First-principles data

Ga2Te5 (Cmc21) / HSE06 hybrid DFT / calculated smallest direct gap 1.345 eV; vs experiment: Ga2Te5 (I4/m): smallest direct gap = 1.36 eV (film, optical absorption corrected for scattering)
FeRh2In (Pm-3m) / SOGGA / calculated band gap 0.00 eV